When hexagonal MnAl6Si2 [P-62m] is calculated with MACE-MPA-0 (machine-learned potential), the lowest ω_opt(Γ) (< 0 if imaginary) is 147.0 1/cm.

When orthorhombic Ga3AlAsBi3 [Pmm2] is calculated with rSCAN (remark: doubtful: it includes the strain energy of another functional's geometry), the heat of formation is -0.1 eV atom⁻¹.

We ran PBEsol on Mo2W2PdPt7 [Pmm2] and found that its mean atomic volume is 15 Å3/atom.

We ran HSE06 on Na2SrSe2 [P-3m1] (+1% biaxial strain in the (11-20) plane) and found that its a is 4.643 angstrom, its c is 7.603 angstrom, its ρ is 3.441 g cm⁻³, its average distance from each atom to its closest neighbor is 2.933 angstrom, its min. Se–1NN distance is 2.869 angstrom and its maximum first-shell Se–neighbour separation r_max is 3.217 angstrom.

We ran TM on CoNi2Ga [P4/mmm] (-1% biaxial strain in the (001) plane) and found that its mean atomic volume is 11 Å3/atom.

When monoclinic PbSr4O5 [C2/m] is calculated with PET-MAD-S 1.6 (machine-learned potential), the mean atomic volume is 17 Å3/atom.

When monoclinic MgCdHg4Zn2Te8 [Cm] is calculated with PBEsol+D3(BJ) (remark: doubtful: it includes the strain energy of another functional's geometry), the heat of formation is -0.2 eV atom⁻¹.

In experiments on CrB2 (P6/mmm), the volume is 7.82 Å³/atom (diffraction). We ran CHGNet 0.3.0 (machine-learned potential) on AlB2-type CrB2 and found that its mean atomic volume is 7 Å3/atom.

We ran PBEsol on triclinic LiGaCl3Br [P1] and found that its heat of formation is -1.4 eV atom⁻¹.

When orthorhombic Pd2FeCo [Imm2] is calculated with HSE03, the calculated bandgap energy is 0.0 eV.

When Sn2BiSbTe5 [P1] (P1 order with 67% unlike pairs) is calculated with LAK (remark: doubtful: it includes the strain energy of another functional's geometry), the energy relative to the ordered Cm structure is 4.797 meV/atom.

When triclinic Ba3PbW2O6F8 [P1] is calculated with PBEsol, the heat of formation is -3.0 eV atom⁻¹.

When trigonal IrRu4Ag [P3m1] (at the lattice parameters of IrCo4Ag) is calculated with r2SCAN, the elastic modulus C33 is 837.3 GPa, the elastic modulus C44 is 139.3 GPa, the Poisson's ratio (Voigt–Reuss–Hill average) is 0.321, the polycrystalline P-wave velocity is 6.982 km s⁻¹, the transverse sound velocity vt of the polycrystalline aggregate is 3.588 km s⁻¹ and the θD from the mean sound velocity is 513.7 K.

When monoclinic Mg2PbZnSe4 [Pm] is calculated with PET-OMAD-S (machine-learned potential) (remark: without LO-TO splitting), the maximum zone-center phonon frequency (no LO-TO splitting) is 274 1/cm.

When rhombohedral BaGa2B2Se7 [R32] is calculated with PBEsol (remark: doubtful), the mh* (harmonic average over directions) is 2.579 m_e.

We ran PET-OMat-S (machine-learned potential) on TiMo3 [Fm-3m] and found that its polycrystalline P-wave velocity is 5.719 km s⁻¹, its transverse sound velocity vt of the polycrystalline aggregate is 2.537 km s⁻¹ and its θD from the mean sound velocity is 340.3 K.